Calculated properties

According to r2SCAN meta-GGA, orthorhombic Ga4Au4Sr3 in Immm has a ΔEf of -0.68 eV/atom. According to HSE06 hybrid DFT, orthorhombic CdHg2SeS2 in Cmc2_1 has a calculated VBM–CBM gap of 0.80 eV. According to r2SCAN meta-GGA, Zr2Ni3Rh3 in Pmmm has a modulus of rigidity of 101 GPa and a modulus of elasticity in tension of 259 GPa. At the r2SCAN meta-GGA level, ScTe in Fm-3m (no spin) shows a volume of 25.5 A^3/atom. In the lab, ScTe (P63/mmc) shows a volume of 24.71 Å³/atom (293 K, diffraction). At the G₀W₀@r2SCAN (with r2SCAN's spin-orbit coupling added) level, orthorhombic Zn2BaO3 in Immm shows a calculated lowest direct energy gap at the G0W0 level including spin–orbit interaction of 4.14 eV and a calculated Eg,dir − Eg (G0W0+SOC) of 0.57 eV. At the r2SCAN meta-GGA level, Pt2SnSb2Te in P21 shows a ΔEf of -0.46 eV/atom. According to the study of doping limits (r2SCAN+rVV10, against HSE06's band edges), monoclinic Zn2P2Se6 in C2/m has an n-type doping limit (E_CBM − EF) of 1.14 eV and a p-type doping limit relative to the valence band maximum of 0.03 eV. According to r2SCAN meta-GGA, the (010) face of beta-GaCuO2 has a surface energy σ of 1.27 J m-2.